Calculated properties

compound  space group  case  method  remark  result  experimental value
ordered Mo0.5W0.5PI  P-6m2, #187  2 GPa  PBE+D3(BJ)  -  electronic density of states near the Fermi level (within about 0.2 eV) 0.623 states/eV per atom  -
TaSe2  P63/mmc  on the lattice of TaS2  LDA  -  electronic density of states near the Fermi level (within about 0.2 eV) 0.649 states/eV per atom  -
MoCoSi4  R-3m, #166  -  PBE  -  electronic density of states near the Fermi level (within about 0.2 eV) 0.423 states/eV per atom  -
PbGe3  P3m1, #156  in the SnGe3 lattice  PBEsol+SOC  -  electronic density of states near the Fermi level (within about 0.2 eV) 0.170 states/eV per atom; Fermi velocity averaged over the Fermi surface 4.428 10⁵ m/s  -
ordered Ni3Ge0.5Si0.5  P4/mmm, #123  -  LDA  doubtful: the average over energy may be far from the value at the Fermi level itself, and can even change the other way  electronic density of states near the Fermi level (within about 0.2 eV) 0.464 states/eV per atom  -
Te  Pm-3m, #221  -  revPBE  -  electronic density of states near the Fermi level (within about 0.2 eV) 0.538 states/eV per atom; Fermi velocity averaged over the Fermi surface 16.12 10⁵ m/s  -
PtHg3Se3Te  P4/mmm, #123  in the PtPb3Se3Te lattice  RPBE  doubtful  electronic density of states near the Fermi level (within about 0.2 eV) 0.641 states/eV per atom  -
osbornite (TiN)  -  +0.5% [111] uniaxial strain  optB88-vdW  -  electronic density of states near the Fermi level (within about 0.2 eV) 0.433 states/eV per atom; Fermi velocity averaged over the Fermi surface 6.857 10⁵ m/s  -
TiAlSb2  P-4m2, #115  -  BLYP  -  electronic density of states near the Fermi level (within about 0.2 eV) 0.973 states/eV per atom; Fermi velocity averaged over the Fermi surface 1.380 10⁵ m/s; spin polarisation in the vicinity of the Fermi level 95.13 %; largest local magnetic moment (spin contribution) 0.943 μB  -
LaAu  Cmcm, #63  -  r²SCAN  -  electronic density of states near the Fermi level (within about 0.2 eV) 0.672 states/eV per atom; Fermi velocity averaged over the Fermi surface 4.757 10⁵ m/s  -
CuBiO2  R-3m, #166  -  PBEsol  doubtful  electronic density of states near the Fermi level (within about 0.2 eV) 0.139 states/eV per atom  -
Mn2Co2N  Cmmm  +1.5% shear strain between [010] and [100]  PBE  doubtful: the cell may not be fully relaxed  electronic density of states near the Fermi level (within about 0.2 eV) 0.695 states/eV per atom; spin polarisation in the vicinity of the Fermi level 33.91 %  -
NiSi  Pmmn  +2.4% uniaxial strain along [010]  PBE  -  electronic density of states near the Fermi level (within about 0.2 eV) 0.284 states/eV per atom; Fermi velocity averaged over the Fermi surface 5.596 10⁵ m/s; E(ε) − E(0) 1.161 meV per atom; σ (uniaxial, tension positive) 1.496 GPa  -
MoVS4  -  sheet  WC  -  electronic density of states near the Fermi level (within about 0.2 eV) 0.536 states/eV per atom  -
FeSb2  Pnnm, #58  -  PBE  doubtful  electronic density of states near the Fermi level (within about 0.2 eV) 0.358 states/eV per atom  -
TaVMo2P4  Pmm2, #25  -  PBEsol  -  electronic density of states near the Fermi level (within about 0.2 eV) 0.437 states/eV per atom  -
NiAg3  Pm-3m, #221  -  r2SCAN+rVV10  doubtful  electronic density of states near the Fermi level (within about 0.2 eV) 0.559 states/eV per atom  -
TiReS4  P-6m2, #187  6 GPa  MS2  -  electronic density of states near the Fermi level (within about 0.2 eV) 0.765 states/eV per atom  -
CdI2-type PtSe2  -  -3% equibiaxial strain in (0001)  LDA  -  electronic density of states near the Fermi level (within about 0.2 eV) 0.257 states/eV per atom  -
Fe6PtCo  P4/mmm, #123  -  PBE  -  electronic density of states near the Fermi level (within about 0.2 eV) 0.540 states/eV per atom; spin polarisation in the vicinity of the Fermi level -37.76 %; largest local magnetic moment (spin contribution) 2.823 μB  -
beta-LiAl  -  7.5 GPa  PBE  -  electronic density of states near the Fermi level (within about 0.2 eV) 0.161 states/eV per atom; Fermi velocity averaged over the Fermi surface 5.314 10⁵ m/s  -
SrSn2  P6/mmm  on the lattice of SrGa2  LDA  -  electronic density of states near the Fermi level (within about 0.2 eV) 0.463 states/eV per atom; C11 165.6 GPa; C12 255.6 GPa; C13 55.93 GPa; C33 79.09 GPa; C44 34.62 GPa  -
ZrWSe5  I4mm, #107  3 GPa  rSCAN  doubtful  electronic density of states near the Fermi level (within about 0.2 eV) 0.508 states/eV per atom  -
Ba2TiTaO6  P4/mmm, #123  -  RPBE  -  electronic density of states near the Fermi level (within about 0.2 eV) 0.237 states/eV per atom  -
L12 Ni3Fe  -  -  PBEsol  -  electronic density of states near the Fermi level (within about 0.2 eV) 0.761 states/eV per atom; Fermi velocity averaged over the Fermi surface 2.869 10⁵ m/s; spin polarisation in the vicinity of the Fermi level -59.09 %; shear modulus (VRH average) 107.8 GPa; E_VRH 278.7 GPa; C11 315.2 GPa  C11 246 GPa (298 K)
CoCu2Al3  Fmm2, #42  10 GPa  PW91  -  electronic density of states near the Fermi level (within about 0.2 eV) 0.447 states/eV per atom  -
bcc Na  -  -  WC  -  electronic density of states near the Fermi level (within about 0.2 eV) 0.465 states/eV per atom; Fermi velocity averaged over the Fermi surface 10.58 10⁵ m/s; shear modulus (VRH average) 2.75 GPa; E_VRH 7.36 GPa; C11 8.47 GPa; C12 7.07 GPa  shear modulus 1.7 GPa (295 K, acoustic), Young's modulus 6.8 GPa (bcc, 298 K), C11 7 GPa (single crystal, 300 K), C12 6.25 GPa (single crystal, 298 K)
InGaSbBi  R3m, #160  -  PBEsol  -  electronic density of states near the Fermi level (within about 0.2 eV) 0.103 states/eV per atom  -
Sc4RuZnGa2  R-3m, #166  -2.25% uniaxial deformation along [0001], cell otherwise fixed  PBE  -  electronic density of states near the Fermi level (within about 0.2 eV) 0.476 states/eV per atom  -
FeCo3  Pmm2, #25  +1% equibiaxial strain in (001)  rev-vdW-DF2  -  electronic density of states near the Fermi level (within about 0.2 eV) 1.174 states/eV per atom; Fermi velocity averaged over the Fermi surface 2.173 10⁵ m/s; spin polarisation in the vicinity of the Fermi level -55.68 %; largest local magnetic moment (spin contribution) 2.385 μB; E(ε) − E(0) 2.118 meV per atom; mean in-plane stress σ∥ (positive = tensile) 3.018 GPa  -
Ti3TaSi4  Pmmm, #47  -1.2% [001] uniaxial strain  optB88-vdW  -  electronic density of states near the Fermi level (within about 0.2 eV) 0.573 states/eV per atom  -
TaSi2C3  P3m1, #156  -0.5% equibiaxial strain in (0001)  PBEsol  -  electronic density of states near the Fermi level (within about 0.2 eV) 0.410 states/eV per atom; E(ε) − E(0) 0.970 meV per atom; mean in-plane stress σ∥ (positive = tensile) -2.509 GPa  -